Calculated properties

MACE-MPA-0 (machine-learned potential) run on In5GaP5As [Cm], S substituting for P (site 5 of 5), 1 in 15 finished: ΔE_sub = -0.35 eV
rVV10 run on CdSn7O8 [Pmm2], 2D sheet, 2-layer (remark: doubtful) finished: ionisation energy = 4.83 eV
r2SCAN+D3(BJ) run on AsSe2 [C2/m] finished: heat of formation = -0.07 eV atom⁻¹
DFT (PBEsol) run on BaLaNi2As2 [P-3m1], (11-20)-oriented surface, film 6.2 angstroms in thickness finished: theoretical bandgap = 0.00 eV
r2SCAN meta-GGA run on TiPd4 [I4/m], (110)-oriented surface, film 4.4 angstroms in thickness finished: density of states within about 0.2 eV of the Fermi energy = 0.961 states/eV per atom
r2SCAN+D3(BJ) run on Ti6TaIn5 [Cmmm] finished: density of states within about 0.4 eV of the Fermi energy = 0.836 states/eV per atom
DFT (PBEsol) run on CsTlBr2 [R-3m], neutral V_Cs center, 28 atoms per supercell, pure elements as reference finished: E_f = 4.05 eV
v2-sregTM run on TaFePt2 [I4/mmm], (100)-oriented surface, film 7.7 angstroms in thickness finished: magnetization M = 0.58 Bohr magnetons per atom
PET-OMat-S+D3(BJ) (machine-learned potential) run on InSbSSe2 [P3m1] finished: compression modulus = 39 GPa
DFT (PBEsol) run on Ba2NiSbO6 [I4/mmm] (remark: doubtful: the average over energy may be far from the value at the Fermi level itself, and can even change the other way) finished: density of states within about 0.4 eV of the Fermi energy = 0.398 states/eV per atom
r2SCAN meta-GGA run on SnGe2Si9 [Cm], Bi_Sn center, 1 out of 4 finished: a-axis length = 17.19 angstrom, unit-cell parameter b = 3.938 angstrom, unit cell dimension c = 7.888 angstrom, average bond length at the dopant site (4 nearest neighbors) = 2.645 angstrom, change in cell volume per atom = 0.235 %
HSE06 hybrid DFT run on m-lithium zirconate finished: theoretical bandgap = 5.48 eV [experimental value: smallest direct gap 5.5 eV (powder, UV-vis diffuse reflectance)]
HSE06 hybrid DFT run on wolframite-type ScNbO4 [P2/c], Na substituting for Sc, 1 in 4 finished: a-axis length = 4.811 angstrom, unit-cell parameter b = 5.806 angstrom, unit cell dimension c = 5.163 angstrom, average bond length at the dopant site (6 nearest neighbors) = 2.275 angstrom, change in cell volume per atom = 3.961 %
WC run on Mg2ZrTi [P4mm], (110)-oriented surface, film 8.4 angstroms in thickness finished: theoretical bandgap = 0.00 eV
r2SCAN+SOC run on AuAg2SiSe4 [I-42m], (100)-oriented surface, film 14.4 angstroms in thickness finished: work function = 5.89 eV
DFT (PBEsol) run on Zr6C2O [Pnnm], (010)-oriented surface, film 11.3 angstroms in thickness finished: theoretical bandgap = 0.00 eV
HSE06 hybrid DFT run on Pb5S2SeTe2 [C2/m] finished: theoretical direct gap Eg,dir = 0.953 eV
HSE06 hybrid DFT run on V5MoSi2 [P-4m2], Zr_V center (site 1 of 2), 1 out of 20 finished: density of states within about 0.4 eV of the Fermi energy = 0.737 states/eV per atom
SG4 run on La2TiIr4P3 [P-4m2], neutral La_Ir center (site 3 of 3), 30 atoms/cell finished: density of states within about 0.4 eV of the Fermi energy = 0.651 states/eV per atom
HSE06+D3(BJ) run on PtInF6 [C2/m], 2D sheet, 2-layer (remark: doubtful: the average over energy may be far from the value at the Fermi level itself, and can even change the other way) finished: density of states within about 0.2 eV of the Fermi energy = 0.541 states/eV per atom
PET-MAD-S 1.6 (machine-learned potential) run on Mg3La3Pt2Pd [P-62m] finished: compression modulus = 61 GPa
DFT (PBEsol) run on ScNi2Ge2 [I4/mmm], (100)-oriented surface, film 3.9 angstroms in thickness finished: density of states within about 0.2 eV of the Fermi energy = 0.667 states/eV per atom
DFT (PBEsol) run on Au2InAl3 [P-4m2], Ge_In center, 1 out of 4 finished: ΔE_sub = 0.29 eV
r2SCAN+rVV10 run on Ti4NiZn [P4/mmm], (110) surface, 8.4 Å film (remark: doubtful: it includes the strain energy of another functional's geometry) finished: surface formation energy = 2.16 J m⁻²